| crystal | space group | functional | result | measured |
|---|---|---|---|---|
| LiInMn2Sn2 | Imma, #74 | DFT (PBEsol) | shear modulus (Hill average) 23.22 GPa; Young's modulus (Hill average) 58.89 GPa; highest zone-centre vibration of the computed cell 319.9 cm⁻¹; largest spin moment on one atom 2.691 μB; Poisson's ratio (Hill average) 0.268; longitudinal speed of sound in a polycrystal 3.258 km/s | - |
| Li5CuO4 | C2/m, #12 | r2SCAN+D3(BJ) | volume 9.1 Å³/atom | - |
| cubic CaSiO3 perovskite | Pm-3m | r2SCAN+D3(BJ) | volume 9.0 Å³/atom | CaSiO3 (P-1): volume = 13.36 Å³/atom (diffraction) |
| Ta3Cr | P4/mmm, #123 | DFT (PBEsol) | bulk modulus 216 GPa | - |